Simulation summary

α-pentatantalum trisilicide (No. 140), (110) in-plane biaxial strain of -3% by PET-OMAD-S (machine-learned potential) => V/N 15.0 A^3/atom [measured: unstrained Ta5Si3 (I4/mcm): volume = 15.76 Å³/atom (diffraction)]
hafnium zirconium titanium nitride Hf₂ZrTi₂N₅ (No. 44), (001) in-plane biaxial strain of +3% by DFT-PBEsol => unit cell dimension a 3.203 angstrom, unit cell dimension b 4.548 angstrom, c-axis length 15.26 angstrom, calculated density 9.172 g/cm^3, average nearest-neighbor distance ⟨d_NN⟩ 2.187 angstrom, shortest Hf–neighbor distance in the first coordination shell 2.193 angstrom
2H-tungsten diselenide, under biaxial strain of -3% in the (0001) plane, other dimensions fixed by DFT-PBEsol => computed band-gap energy 0.78 eV [measured: unstrained WSe2 (2H, P63/mmc): band gap = 1.2 eV]
lead germanide PbGe₉ (No. 8) by DFT-r2SCAN => near-Fermi-level density of states (DOS, window half-width ≈ 0.2 eV) 0.049 states/eV per atom
yttrium gallium phosphide YGaP₂ (No. 115) by DFT-PBEsol (remark: doubtful: the gap is so narrow that the bands may be crossed or inverted) => computed band-gap energy 0.08 eV
WC-type MoN (P-6m2) by PET-OMAD-S (machine-learned potential) (remark: doubtful: it includes the strain energy of another functional's geometry) => relative energy vs. the P63mc polymorph 96.79 meV per atom
tantalum chromium phosphide TaCrP₈ (No. 5) by DFT-PBE (remark: doubtful: it includes the strain energy of another functional's geometry) => enthalpy of formation -0.29 eV per atom
wurtz-stannite Li₂CdSnS₄, (010) in-plane biaxial strain of +1.5% by SevenNet-0 (machine-learned potential) => ΔE vs. the undeformed cell 2.063 meV per atom, mean in-plane stress σ_∥ (positive = tensile) 0.930 GPa